First-principles data

trigonal Te (space group P3121); PBE (remark: without LO-TO splitting); highest phonon wavenumber at q = 0 (without LO–TO splitting): 130 cm-1; vs measured: highest zone-centre phonon = 140 cm⁻¹ (trigonal, 300 K, Raman scattering)
zirconium diselenide (space group Fm-3m, No. 225); PET-OMAD-S (machine-learned potential) (remark: without LO-TO splitting); highest phonon wavenumber at q = 0 (without LO–TO splitting): 155 cm-1
lead zirconate (space group Amm2, No. 38); PBE (remark: without LO-TO splitting); highest phonon wavenumber at q = 0 (without LO–TO splitting): 531 cm-1
In2AlP2Sb (space group I-4m2, No. 119), -0.75% biaxial strain in the (001) plane; PET-MAD-S 1.6 (machine-learned potential) (remark: without LO-TO splitting); highest phonon wavenumber at q = 0 (without LO–TO splitting): 388 cm-1
ScCu2InO4 (space group P-3m1, No. 164); PBEsol (remark: without LO-TO splitting); highest phonon wavenumber at q = 0 (without LO–TO splitting): 731 cm-1
ordered Cd0.25Mg0.75S0.75Se0.25 (space group P3m1, No. 156); PET-MAD-S 1.6+D3(BJ) (machine-learned potential) (remark: without LO-TO splitting); highest phonon wavenumber at q = 0 (without LO–TO splitting): 401 cm-1
ruthenium; PBEsol (remark: without LO-TO splitting); highest phonon wavenumber at q = 0 (without LO–TO splitting): 268 cm-1
sodium metasilicate (space group Cmc21, No. 36), +2% biaxial strain in the (010) plane; PBEsol (remark: without LO-TO splitting); highest phonon wavenumber at q = 0 (without LO–TO splitting): 992 cm-1